Computed values

hybrid DFT (HSE06) predicts that CsKH2I4 [I422, #97] (pressure: 2 GPa) has an a-axis length of 8.012 angstrom, a cell parameter along the c axis of 8.561 angstrom, a density ρ of 4.120 g/cm3, a mean NN distance of 2.336 angstrom, a distance from hydrogen to the closest atom in its first coordination shell of 1.890 angstrom and a maximum distance from H to its first-shell neighbors of 1.890 angstrom.
DFT (r2SCAN) gives strontium mononitride (SrN) [C2/m, #12] an a-axis length of 13.57 angstrom, a unit cell dimension b of 3.768 angstrom, a cell parameter along the c axis of 6.731 angstrom, a density ρ of 3.936 g/cm3, a mean NN distance of 2.229 angstrom and a conventional-cell β of 94.81 °. In experiments on SrN (C2/m), a = 13.46, b = 3.81, c = 6.723 Å (diffraction, on the paper's own axes).
rev-vdW-DF2 gives MoSeTe [R3m] (-3% biaxial strain in the (0001) plane) an a-axis length of 3.323 angstrom, a cell parameter along the c axis of 20.66 angstrom, a density ρ of 7.629 g/cm3, a mean NN distance of 2.588 angstrom, a distance from molybdenum to the closest atom in its first coordination shell of 2.526 angstrom and a maximum distance from Mo to its first-shell neighbors of 2.713 angstrom.
hybrid DFT (HSE06) gives Ba6Se3TeS2 [C2/m, #12] an a-axis length of 14.79 angstrom, a unit cell dimension b of 6.659 angstrom, a cell parameter along the c axis of 9.369 angstrom, a density ρ of 4.750 g/cm3, a mean NN distance of 3.241 angstrom and a conventional-cell β of 108.4 °.
DFT (r2SCAN) predicts that SrCa2Ga4 [Immm, #71] (biaxially strained by +3.6% in the (001) plane) has an a-axis length of 4.401 angstrom, a unit cell dimension b of 4.791 angstrom, a cell parameter along the c axis of 18.18 angstrom, a density ρ of 3.869 g/cm3, a mean NN distance of 2.856 angstrom and a strain component in the direction normal to (001) of -2.308 %.
DFT (r2SCAN) predicts that L12 Pd3Sn has an a-axis length of 4.008 angstrom, a density ρ of 11.30 g/cm3, a mean NN distance of 2.834 angstrom and a Sn–neighbour distance averaged over the 12 closest atoms of 2.834 angstrom. When it is measured, a = 3.97 Å (cubic (fcc)).
r2SCAN+rVV10 gives PtSnSeS2 [C2/m, #12] (biaxially strained by -0.75% in the (010) plane) an a-axis length of 14.97 angstrom, a unit cell dimension b of 3.647 angstrom, a cell parameter along the c axis of 9.519 angstrom, a density ρ of 6.256 g/cm3, a mean NN distance of 2.388 angstrom and a distance from sulfur to the closest atom in its first coordination shell of 2.345 angstrom.
DFT-PBEsol gives Pb2Se3S [Fmm2, #42] an a-axis length of 7.658 angstrom, a unit cell dimension b of 8.904 angstrom, a cell parameter along the c axis of 8.930 angstrom, a density ρ of 7.454 g/cm3 and a mean NN distance of 2.577 angstrom.
DFT-PBEsol gives AgVF6 [C2/m] (+2% uniaxial strain along [010]) an a-axis length of 9.453 angstrom, a unit cell dimension b of 5.972 angstrom, a cell parameter along the c axis of 5.442 angstrom, a density ρ of 3.567 g/cm3, a mean NN distance of 1.863 angstrom and a distance from fluorine to the closest atom in its first coordination shell of 1.790 angstrom.
DFT (r2SCAN) predicts that Ba4RhAsBr2 [P2/m, #10] has an a-axis length of 8.042 angstrom, a unit cell dimension b of 4.659 angstrom, a cell parameter along the c axis of 8.360 angstrom, a density ρ of 4.968 g/cm3, a mean NN distance of 3.214 angstrom and a conventional-cell β of 108.8 °.
DFT-PBEsol gives Hf2N2S [Immm, #71] (uniaxially strained by -1.2% along [010]) an a-axis length of 3.502 angstrom, a unit cell dimension b of 4.074 angstrom, a cell parameter along the c axis of 11.42 angstrom, a density ρ of 8.500 g/cm3, a mean NN distance of 2.219 angstrom and a distance from hafnium to the closest atom in its first coordination shell of 2.113 angstrom.
HSE06+D3 gives Mo2WSe6 [Cm, #8] (pressure: 1 GPa) an a-axis length of 5.640 angstrom, a unit cell dimension b of 9.768 angstrom, a cell parameter along the c axis of 6.681 angstrom, a density ρ of 7.988 g/cm3, a mean NN distance of 2.504 angstrom and a distance from selenium to the closest atom in its first coordination shell of 2.504 angstrom.
DFT (r2SCAN) gives PbMn2O6 [P-31m, #162] (remark: not the ground state) an a-axis length of 4.924 angstrom, a cell parameter along the c axis of 4.584 angstrom, a density ρ of 7.125 g/cm3 and a mean NN distance of 1.913 angstrom.
DFT-PBEsol predicts that KBr2 [C2/m, #12] has an a-axis length of 8.765 angstrom, a unit cell dimension b of 4.906 angstrom, a cell parameter along the c axis of 11.98 angstrom, a density ρ of 2.711 g/cm3, a mean NN distance of 2.900 angstrom and a conventional-cell β of 108.9 °.
DFT (r2SCAN) gives Y2ZnIn [P4/mmm, #123] (uniaxially strained by +2.4% along [001]) an a-axis length of 3.603 angstrom, a cell parameter along the c axis of 7.595 angstrom, a density ρ of 6.031 g/cm3, a mean NN distance of 3.137 angstrom, a distance from yttrium to the closest atom in its first coordination shell of 3.095 angstrom and a maximum distance from Y to its first-shell neighbors of 4.078 angstrom.
DFT-PBEsol predicts that Ga2AlPAs2 [P3m1, #156] (pressure: 4 GPa) has an a-axis length of 3.895 angstrom, a cell parameter along the c axis of 9.533 angstrom, a density ρ of 4.603 g/cm3, a mean NN distance of 2.369 angstrom, a distance from phosphorus to the closest atom in its first coordination shell of 2.331 angstrom and a maximum distance from P to its first-shell neighbors of 2.360 angstrom.
DFT-PBEsol gives YMnFeSi2 [I-4m2, #119] an a-axis length of 3.844 angstrom, a cell parameter along the c axis of 10.05 angstrom, a density ρ of 5.722 g/cm3, a mean NN distance of 2.442 angstrom and an Y–neighbour distance averaged over the 16 closest atoms of 3.075 angstrom.
DFT (r2SCAN) gives In3GaAs4 [P-4m2] (-0.75% biaxial strain in the (110) plane) an a-axis length of 4.238 angstrom, a cell parameter along the c axis of 11.94 angstrom, a density ρ of 5.530 g/cm3, a mean NN distance of 2.576 angstrom, a distance from arsenic to the closest atom in its first coordination shell of 2.499 angstrom and a maximum distance from As to its first-shell neighbors of 2.628 angstrom.
DFT (r2SCAN) predicts that Mg4CdZnO6 [P-3m1] has an a-axis length of 3.033 angstrom, a cell parameter along the c axis of 15.02 angstrom, a density ρ of 5.148 g/cm3 and a mean NN distance of 2.128 angstrom.
DFT (r2SCAN) predicts that InBiO4 [Cmcm, #63] has an a-axis length of 5.894 angstrom, a unit cell dimension b of 9.216 angstrom, a cell parameter along the c axis of 6.734 angstrom, a density ρ of 7.042 g/cm3, a mean NN distance of 2.022 angstrom and an In–neighbour distance averaged over the 6 closest atoms of 2.171 angstrom.
DFT (r2SCAN) predicts that LiZn2AlO4 [I-42m] has an a-axis length of 4.484 angstrom, a cell parameter along the c axis of 8.698 angstrom, a density ρ of 4.342 g/cm3 and a mean NN distance of 1.849 angstrom.
DFT (r2SCAN) predicts that Ca3Cu2Zn2P4 [P-3m1, #164] has an a-axis length of 4.014 angstrom, a cell parameter along the c axis of 14.68 angstrom, a density ρ of 4.070 g/cm3, a mean NN distance of 2.532 angstrom, a distance from zinc to the closest atom in its first coordination shell of 2.421 angstrom and a maximum distance from Zn to its first-shell neighbors of 2.519 angstrom. When Ca3Cu2Zn2P4 (P-3m1) is measured, a = 4.034, c = 14.604 Å (diffraction).
DFT (r2SCAN) gives Ca5TeSe4 [Immm, #71] (pressure: 1 GPa) an a-axis length of 4.225 angstrom, a unit cell dimension b of 6.004 angstrom, a cell parameter along the c axis of 21.18 angstrom, a density ρ of 3.980 g/cm3, a mean NN distance of 2.952 angstrom and a distance from tellurium to the closest atom in its first coordination shell of 3.002 angstrom.
rVV10 predicts that PbSnS2 [Pmc21] has an a-axis length of 4.152 angstrom, a unit cell dimension b of 4.369 angstrom, a cell parameter along the c axis of 11.70 angstrom, a density ρ of 6.105 g/cm3 and a mean NN distance of 2.704 angstrom. Experimentally, PbSnS2 (teallite, Pnma) has a density of 6.36 g/cm³ (measured on mineral).
hybrid DFT (HSE06) gives WAlO4 [C2/m] (-2% biaxial strain in the (001) plane) an a-axis length of 8.914 angstrom, a unit cell dimension b of 5.593 angstrom, a cell parameter along the c axis of 4.641 angstrom, a density ρ of 7.897 g/cm3, a mean NN distance of 1.886 angstrom and a distance from oxygen to the closest atom in its first coordination shell of 1.877 angstrom. As measured, WAlO4 (C2/m) has a = 9.069, b = 5.705, c = 4.541 Å (X-ray diffraction, on the paper's own axes). As measured, unstrained WAlO4 (C2/m) has a density of 7.69 g/cm³ (single crystal).
DFT-PBEsol gives SrTaP2O8 [C2/m, #12] (biaxially strained by -2% in the (001) plane) an a-axis length of 8.076 angstrom, a unit cell dimension b of 5.216 angstrom, a cell parameter along the c axis of 7.572 angstrom, a density ρ of 4.784 g/cm3, a mean NN distance of 1.658 angstrom and a distance from phosphorus to the closest atom in its first coordination shell of 1.510 angstrom.
DFT (r2SCAN) predicts that CuGeP2 [I-42d] (-1% biaxial strain in the (001) plane) has an a-axis length of 5.271 angstrom, a cell parameter along the c axis of 10.62 angstrom, a density ρ of 4.461 g/cm3, a mean NN distance of 2.265 angstrom, a distance from germanium to the closest atom in its first coordination shell of 2.337 angstrom and a maximum distance from Ge to its first-shell neighbors of 2.337 angstrom.
DFT (r2SCAN) gives ScZrW4 [F-43m, #216] an a-axis length of 7.614 angstrom, a density ρ of 13.11 g/cm3, a mean NN distance of 2.843 angstrom, a distance from tungsten to the closest atom in its first coordination shell of 2.686 angstrom and a maximum distance from W to its first-shell neighbors of 2.698 angstrom.
DFT (r2SCAN) gives InAlN2 [Pmc2_1, #26] (biaxially strained by -0.8% in the (010) plane) an a-axis length of 3.268 angstrom, a unit cell dimension b of 5.808 angstrom, a cell parameter along the c axis of 5.331 angstrom, a density ρ of 5.574 g/cm3, a mean NN distance of 1.951 angstrom and a distance from indium to the closest atom in its first coordination shell of 2.128 angstrom.
DFT (r2SCAN) gives HgCd4SeTe4 [R3m, #160] (biaxially strained by +0.75% in the (0001) plane) an a-axis length of 4.617 angstrom, a cell parameter along the c axis of 55.67 angstrom, a density ρ of 6.007 g/cm3, a mean NN distance of 2.791 angstrom, a distance from tellurium to the closest atom in its first coordination shell of 2.831 angstrom and a maximum distance from Te to its first-shell neighbors of 2.845 angstrom.
DFT (r2SCAN) predicts that HfZrN2O [I4mm, #107] has an a-axis length of 3.996 angstrom, a cell parameter along the c axis of 10.95 angstrom, a density ρ of 5.961 g/cm3, a mean NN distance of 2.023 angstrom, a distance from hafnium to the closest atom in its first coordination shell of 1.937 angstrom and a maximum distance from Hf to its first-shell neighbors of 2.138 angstrom.
DFT (r2SCAN) predicts that Ta4W [I4/m] has an a-axis length of 7.350 angstrom, a cell parameter along the c axis of 3.255 angstrom, a density ρ of 17.14 g/cm3 and a mean NN distance of 2.782 angstrom.